formula & symmetry & system & method & remark & result & expt. \\
\hline
Ni3Cd2Si & R-3m & with the lattice vectors of Mg2Ni3Si & mBEEF & - & electronic density of states near the Fermi level (within about 0.2 eV) 0.371 states/eV per atom & - \\
TbSBr & P4/nmm & - & SevenNet-0 (machine-learned potential) & without LO-TO splitting & highest phonon wavenumber at q = 0 (without LO–TO splitting) 297 cm^-1 & - \\
Ag3PSe4 & Pmn2_1 & - & DFT-PBEsol & without LO-TO splitting & highest phonon wavenumber at q = 0 (without LO–TO splitting) 406 cm^-1 & - \\
PdBaO3 & R-3 & with the lattice vectors of CaPdO3 & DFT-r2SCAN & - & average nearest-neighbor distance ⟨dNN⟩ 2.060 Å; average of the 6 shortest interatomic distances from the Ba site 2.488 Å & - \\
In2GaAlAs3P & Cm & +2% biaxial strain in the (001) plane, other dimensions held & DFT-HSE06 & without LO-TO splitting & highest phonon wavenumber at q = 0 (without LO–TO splitting) 339 cm^-1 & - \\
ZrY3O & Pm-3m & - & SevenNet-l3i5 (machine-learned potential) & - & speed of sound (longitudinal, polycrystalline) 4.720 km/s; polycrystalline shear wave velocity 2.227 km/s; θD from elastic constants 265.4 K & - \\
MgCaRb2F6 & Fm-3m & - & DFT (LDA) & - & mean electronic dielectric constant ε∞ 2.228; static refractive index n(0) averaged over directions 1.492; extraordinary minus ordinary refractive index 0.000 & - \\
BaInGeH & P3m1 & - & DFT-HSE06 & - & atomic volume 24 A^3/atom & - \\
cubic inverse perovskite Ca3GeO & - & - & SCAN0 & - & theoretical bandgap energy 1.2 eV & Ca3GeO (Imma): band gap = 0.8 eV (powder, diffuse reflectance) \\
Zn3MgF8 & Immm & - & DFT-HSE06 & - & theoretical bandgap energy 6.7 eV & - \\
PtSnTe3S & P3m1 & +1% uniaxial strain along [11-20], other dimensions held & r2SCAN+D3(BJ) & - & electronic density of states near the Fermi level (within about 0.2 eV) 0.342 states/eV per atom; E_strain 0.815 meV per atom; σ_uniaxial (tensile > 0) 1.068 GPa & - \\
AuNiPt4 & P4/mmm & - & DFT-HSE06 & doubtful & formation enthalpy -0.1 eV per atom & - \\
Au2NbTa & P4/mmm & with the lattice vectors of TaNbPd2 & DFT-PBEsol & doubtful & average Fermi velocity 4.430 10⁵ m/s & - \\
MoP & P-6m2 & +3% shear strain between [0001] and [11-20] & PET-MAD-S 1.6 (machine-learned potential) & - & E_strain 6.119 meV per atom; shear stress σs 4.534 GPa & - \\
Al4Se3S3 & Cm & +1% uniaxial strain along [001] & rVV10 & without LO-TO splitting & highest phonon wavenumber at q = 0 (without LO–TO splitting) 480 cm^-1 & - \\
Al5PAs2Sb2 & Imm2 & - & PET-OMat-S (machine-learned potential) & - & minimum optical phonon frequency ω_min at the Γ point (imaginary modes negative) 60.13 cm^-1; κl,avg (300 K) 27.23 W m-1 K-1; average lattice thermal conductivity of the isotopically pure crystal at 300 K 27.65 W m-1 K-1 & - \\
Ca3BaTe4 & Pm-3m & - & mTASK & - & hole effective mass mh* harmonically averaged over directions 0.424 m₀ & - \\
Al2ZnAgLa & I-4m2 & - & PET-MAD-S 1.6 (machine-learned potential) & without LO-TO splitting & highest phonon wavenumber at q = 0 (without LO–TO splitting) 344 cm^-1 & - \\
In3GaAs3Sb & Pm & -0.75% uniaxial strain along [001] & DFT-HSE06 & - & atomic volume 29 A^3/atom & - \\
Mg2NaCsAs2 & P4mm & - & PET-MAD-S 1.6 (machine-learned potential) & - & atomic volume 29 A^3/atom & - \\
HfCu2Sr2Se5 & C2/m & - & DFT-PBEsol & - & G_VRH 27.30 GPa; polycrystalline Young's modulus (Hill) 69.96 GPa; Poisson's ratio (Voigt–Reuss–Hill average) 0.281; speed of sound (longitudinal, polycrystalline) 3.718 km/s; polycrystalline shear wave velocity 2.050 km/s; θD from elastic constants 241.3 K & - \\
CdZnSSe & Cm & P = 1.5 GPa & DFT-PBEsol & - & atomic volume 23 A^3/atom & - \\
CuBa2O3 & Immm & under uniaxial strain of -0.5% in the [001] direction & PET-MAD-S 1.6 (machine-learned potential) & - & minimum optical phonon frequency ω_min at the Γ point (imaginary modes negative) 92.17 cm^-1 & - \\
MnHgCd2S4 & R3m & - & DFT-PBEsol & not the ground state & density 5.293 g cm⁻³; average nearest-neighbor distance ⟨dNN⟩ 2.466 Å; unit-cell edge length a 4.080 Å; unit-cell parameter c 39.73 Å; average of the 4 shortest interatomic distances from the Mn site 2.418 Å & - \\
Zn4Mg3S5Se2 & R3m & under +2.4% shear between [0001] and [11-20] & DFT-PBEsol & without LO-TO splitting & highest phonon wavenumber at q = 0 (without LO–TO splitting) 396 cm^-1 & - \\
CdF2 & P3m1 & - & optB86b-vdW & - & theoretical bandgap energy 2.7 eV & CdF2 (cubic fluorite, Fm-3m): band gap = 8.0 eV \\
BiSbS2O6F2 & Pm & - & DFT-HSE06 & - & atomic volume 18 A^3/atom & - \\
Al2La2SeS3 & Pm & - & PET-OMat-S (machine-learned potential) & - & atomic volume 22 A^3/atom & - \\
CaAuAs & I41md & - & PET-OMAD-S (machine-learned potential) & without LO-TO splitting & highest phonon wavenumber at q = 0 (without LO–TO splitting) 222 cm^-1 & - \\
Sr4Zr3PbO12 & Im-3m & - & GW (G0W0 from HSE06) & - & theoretical Eg (direct) 4.804 eV & - \\
CsFr3At4 & Im-3m & - & r2SCANh & - & atomic volume 54 A^3/atom & - \\
HfCs2Br5I & I4mm & under uniaxial strain of +2% in the [110] direction & DFT-PBEsol & - & theoretical Eg (direct) 2.611 eV & - \\